Formula & Symmetry & System & Theory & Remark & Result & measured \\
\hline
Y$_{4}$SnWS$_{2}$ & P2/m & - & r2SCAN & - & density 6.300 g/cm³; mean distance to the nearest neighbour 2.832 Å; lattice constant a 6.490 Å; lattice constant b 3.713 Å; lattice constant c 8.172 Å; β of the conventional cell 104.8 ° & - \\
Zr$_{3}$Ru$_{2}$Pt & P4/mmm & (001) in-plane biaxial strain of +2% & PBEsol & - & density of states within about 0.2 eV of the Fermi level 0.800 states/eV per atom; energy relative to the unstrained cell 8.291 meV/atom; mean in-plane stress, positive in tension 3.386 GPa & - \\
PbHg$_{2}$S$_{2}$Se & Cmc2$_{1}$ & - & PBEsol & - & volume 28.9 Å³ per atom & - \\
FeMgSe & P$\bar{3}$m1 & - & LDA & doubtful: it includes the strain energy of another functional's geometry & formation energy -0.18 eV per atom & - \\
Li$_{8}$Pb & I4/mmm & - & r2SCAN & - & volume 20.1 Å³ per atom & - \\
Hf$_{4}$C$_{3}$O & Cmmm & - & PBEsol & - & volume 12.0 Å³ per atom & - \\
CaCoF$_{6}$ & R$\bar{3}$m & - & TASK & - & largest spin moment on one atom 3.539 μB & - \\
Y$_{2}$ZnSnO$_{6}$ & C2/m & pressurized to 5 GPa & PET-OMat-S (machine-learned potential) & - & volume 12.4 Å³ per atom & - \\
AgSbS16F6 & C2/c & at 0.5 GPa & r2SCAN+D3(BJ) & - & volume 20.7 Å³ per atom & AgSbS16F6 (C2/c) at ambient pressure: volume 21.92 Å³/atom (diffraction) \\
LaCoZn$_{6}$ & P4/mmm & - & PBEsol & not the ground state & lowest optical phonon at the zone centre (negative if imaginary) 41.94 cm⁻¹ & - \\
NaScSe$_{2}$ & P6$_{3}$/mmc & - & r2SCAN & - & volume 23.3 Å³ per atom & - \\
ordered Hf$_{0.5}$Ti$_{0.5}$GeO$_{4}$ & Imm2 & (001) in-plane biaxial strain of -0.75% & PET-OMat-S (machine-learned potential) & - & volume 10.7 Å³ per atom & - \\
ordered FeSi$_{0.75}$Ge$_{1.25}$ & C2 & - & PBEsol & doubtful: the gap is so narrow that the bands may be crossed or inverted & theoretical smallest direct gap 0.127 eV & - \\
Ba$_{3}$CaRu$_{2}$Se$_{9}$ & P$\bar{3}$m1 & - & LDA & - & theoretical band gap 0.00 eV & - \\
ordered In$_{0.25}$Al$_{0.75}$As$_{0.125}$P$_{0.125}$Sb$_{0.75}$ & Cm & (001) in-plane biaxial strain of -4.5% & PBEsol & - & volume 26.8 Å³ per atom & - \\
Al$_{6}$C$_{3}$N$_{2}$ & R$\bar{3}$m & pressurized to 6 GPa & PBEsol & - & volume 10.9 Å³ per atom & Al6C3N2 (R-3m) at ambient pressure: volume 11.08 Å³/atom (diffraction) \\
ordered InTe$_{0.5}$Se$_{0.5}$ & P$\bar{3}$m1 & - & GW (G0W0 from r2SCAN) & - & theoretical smallest direct gap 1.042 eV & - \\
MgTa2B6 & P6/mmm & - & PBEsol & - & bulk modulus 267 GPa & - \\
silver(II) fluoride & Cmce & - & rVV10 & - & bulk modulus 52 GPa & - \\
BaCa2GaO4F & I4/mcm & -2% biaxial strain in the (001) plane & PET-OMat-S (machine-learned potential) & - & energy relative to the unstrained cell 7.192 meV/atom; mean in-plane stress, positive in tension -4.229 GPa & - \\
In3B3As4Sb2 & P3m1 & - & PBEsol & - & reflectance at 589 nm 37.27 %; refractive index at 589 nm 3.593; extinction coefficient at 589 nm 1.347; refractive index at 193 nm 1.010; extinction coefficient at 193 nm 2.524 & - \\
TiZnAl & P6$_{3}$/mmc & - & r2SCAN+D3(BJ)-ATM & - & volume 15.1 Å³ per atom & - \\
ordered Fr$_{2}$MgTe$_{0.5}$Se$_{1.5}$ & Cm & - & mTASK & - & theoretical band gap 5.07 eV & - \\
BaFeSb$_{2}$O$_{6}$ & R3 & - & PBEsol & - & shear modulus (Hill average) 13.71 GPa; Young's modulus (Hill average) 37.68 GPa; elastic constant C11 107.3 GPa; elastic constant C12 85.88 GPa; elastic constant C13 37.14 GPa; elastic constant C33 36.36 GPa & - \\
CaMgAl2O5 & Cm & - & HSE06 & - & theoretical band gap 4.85 eV & - \\
USbBi & P4/nmm & (001) in-plane biaxial strain of +3.6% & PBEsol & - & lattice constant a 4.509 Å; lattice constant c 8.476 Å; density 10.96 g/cm³; mean distance to the nearest neighbour 3.088 Å; shortest distance from Sb to its first shell of neighbours 3.038 Å; longest distance from Sb to its first shell of neighbours 3.215 Å & - \\
CaZn & Pm$\bar{3}$m & - & PET-OMAD-S (machine-learned potential) & - & volume 23.5 Å³ per atom & - \\
211 MAX phase Ti$_{2}$AlC & - & - & PET-OMat-S (machine-learned potential) & - & elastic constant C44 103.7 GPa; Poisson's ratio (Hill average) 0.176; longitudinal speed of sound in a polycrystal 8.417 km/s; transverse speed of sound in a polycrystal 5.277 km/s; elastic Debye temperature 717.8 K & Poisson's ratio 0.169 (300 K, resonant ultrasound spectroscopy), longitudinal speed of sound 8.59 km/s (polycrystal, resonant ultrasound spectroscopy), transverse speed of sound 5.298 km/s (polycrystal, ultrasonic speeds of sound), Debye temperature 732 K (211 MAX phase, from elastic constants) \\
C$_{6}$H$_{8}$Cl$_{2}$N$_{2}$Pd & P2/c & - & LAK & - & theoretical smallest direct gap 1.766 eV & - \\
ScSn2TaO6 & P4/mmm & on the lattice of ScPb2TaO6 & LDA & - & theoretical smallest direct gap 1.582 eV & - \\
CeBiTe & P4/nmm & (100) in-plane biaxial strain of -3% & PBEsol & - & net magnetic moment 0.23 μB per atom & - \\
KBiSeTe & R3m & - & HSE06 & - & formation energy -0.76 eV per atom & - \\